DFT results

## monoclinic Ba2SiTeSe3 [P21/m, #11]
SevenNet-l3i5+D3(BJ) (machine-learned potential) results
remark: without LO-TO splitting
top zone-centre optical mode: 412 cm⁻¹

## hexagonal AlB2 (aluminum diboride) [P6/mmm, #191], lattice fixed to that of MgB2
MACE-MPA-0 (machine-learned potential) results
remark: without LO-TO splitting
top zone-centre optical mode: 622 cm⁻¹
experimental value: unstrained AlB2 (hexagonal AlB2-type, P6/mmm): highest zone-centre phonon = 980 cm⁻¹ (Raman scattering)